| compound | symmetry | system | method | remark | result | experiment |
|---|---|---|---|---|---|---|
| GaAs | P63/mmc | (11-20) surface, 7.5 Å film | PBE | - | electronic density of states near the Fermi level (within about 0.4 eV) 0.451 states/eV per atom | - |
| Zr3V | Fm-3m | - | PBEsol | - | electronic density of states near the Fermi level (within about 0.4 eV) 1.591 states/eV per atom; spin polarization P close to the Fermi level -5.39 %; largest local spin magnetic moment μ_spin 1.739 μB | - |
| V12FeCoNi2 | #202 | - | PBEsol | - | electronic density of states near the Fermi level (within about 0.4 eV) 1.012 states/eV per atom; V6CoNi–V6FeNi mixing energy (Pm-3 endmembers as reference) -2.450 meV/atom | - |
| ordered W0.5Mo0.5Si2 | #11 | - | rSCAN | - | electronic density of states near the Fermi level (within about 0.4 eV) 0.094 states/eV per atom | - |
| CoTiO3 | #148 | - | PBE | - | electronic density of states near the Fermi level (within about 0.4 eV) 0.336 states/eV per atom; spin polarization P close to the Fermi level -98.67 %; largest local spin magnetic moment μ_spin 2.590 μB | ordered moment = 3.08 μB (for Co, at 1.5 K, by neutron diffraction, on a powder) |
| TaNbCN | Pmm2 | Ge substituting for C (next to 2 Nb and 4 Ta), 1 in 8 | r²SCAN+SOC | - | electronic density of states near the Fermi level (within about 0.4 eV) 0.518 states/eV per atom | - |
| Zr2CSe | R-3m | W substituting for Zr, 1 in 14 | PBEsol | - | electronic density of states near the Fermi level (within about 0.4 eV) 0.351 states/eV per atom | - |
| RuCo3Si4 | #146 | neutral Co vacancy (VCo), 32-atom host supercell | PBEsol | doubtful | electronic density of states near the Fermi level (within about 0.4 eV) 0.464 states/eV per atom; spin polarization P close to the Fermi level -14.71 % | - |
| ordered Ta0.25Nb0.75N | #8 | O incorporated on the N sublattice (ON) (next to 6 Nb), substituted fraction x = 1/12 | PBEsol | - | electronic density of states near the Fermi level (within about 0.4 eV) 0.130 states/eV per atom | - |
| Sr2TiRuO6 | #123 | H incorporated on the O sublattice (HO) (next to 2 Ru), substituted fraction x = 1/24 | PBEsol | - | electronic density of states near the Fermi level (within about 0.4 eV) 0.415 states/eV per atom | - |
| RhCuAl4 | #97 | - | TPSS | - | electronic density of states near the Fermi level (within about 0.4 eV) 0.413 states/eV per atom | - |
| Si3CGe2 | Cm | - | PBEsol | - | electronic density of states near the Fermi level (within about 0.4 eV) 0.101 states/eV per atom | - |